Cd₂BaO₃ (#59); HSE06; calculated band gap 1.73 eV
InCu₃BaS₄ (#40); HSE06; calculated band gap 2.03 eV; vs experimental value: band gap 2.02 eV (UV-vis diffuse reflectance)
cubic sodium bismuthide; r²SCAN+rVV10; calculated band gap 0.27 eV; vs experimental value: Na3Bi (P63/mmc): band gap 0.3 eV (film, 2 layers, 5 K, scanning tunnelling spectroscopy)
CdTl₄F₆ (#12); HSEsol; calculated band gap 3.33 eV
HgBaO₂ (#182); r²SCANh; calculated band gap 3.64 eV
NbTaOs₂K₄O₁₂ (#141); HSE06+D3; calculated band gap 1.63 eV
lutetium oxyhydroxide (LuO(OH)) (#166); r²SCANh; calculated band gap 5.21 eV
GaI3 (Cmcm); HSE06; calculated band gap 3.40 eV
Ru₃Co₃Ca₂B₄ (#44); r2SCAN; calculated band gap 0.00 eV
pyrite-type MgSe₂; PBE; calculated band gap 1.65 eV
Al₂NaKS₄ (#4); HSE06; calculated band gap 4.63 eV
CrSbF8 (Cmcm); r²SCAN+U; calculated band gap 3.38 eV
VCsF₄ (#59); r²SCAN+U; calculated band gap 1.84 eV
Pt₂PdCl₆ (#12); HSE06; calculated band gap 1.86 eV
Na2MgMnSe4 (C2/m); r2SCAN; calculated band gap 0.00 eV
Hg₂AgCsI₆ (#1), no spin; r²SCAN+rVV10; calculated band gap 1.93 eV
HoNa₂RbBr₆ (#5); r²SCAN+rVV10 (remark: 4f levels left out); calculated band gap 5.15 eV
CuNi₂H₄P₂O₁₀ (#14); HSE06; calculated band gap 4.23 eV
SnMnAg₂Te₄ (#121); r2SCAN; calculated band gap 0.20 eV
Li2B4O7 (I41cd); DD-r²SCANH; calculated band gap 10.22 eV; vs experimental value: optical gap 7.3 eV (absorption edge)
OsRuRe₂ (#44); r2SCAN; calculated band gap 0.00 eV
fluorite-type strontium bromide; HSE06; calculated band gap 5.32 eV
Mn₃Ca₂O₈ (#166); HSE06; calculated band gap 3.15 eV
ZrLiAsS (#156); HSE06; calculated band gap 0.68 eV